Computed values

In the lab, Ni0.75Pd0.25 (alloy, Fm-3m) shows a saturation moment per atom of 0.59 μB. PBEsol gives hexagonal Ni3 Pd1 (No. 194) a total magnetic moment per atom of 0.6 μ_B/atom.

PBEsol predicts that VCd3 (I4/mmm) has a total magnetic moment per atom of 0.8 μ_B/atom.

PBEsol predicts that tetragonal Hf1 N4 V2 Zr1 (No. 123) has a total magnetic moment per atom of 0.2 μ_B/atom.

Experiment gives unstrained NbCo2Al (Fm-3m) a saturation moment per atom of 0.338 μB (at 4.2 or 5 K). r2SCAN predicts that NbCo2Al (P4/mmm) (on the lattice of NbRu2Al) has a total magnetic moment per atom of 0.6 μ_B/atom.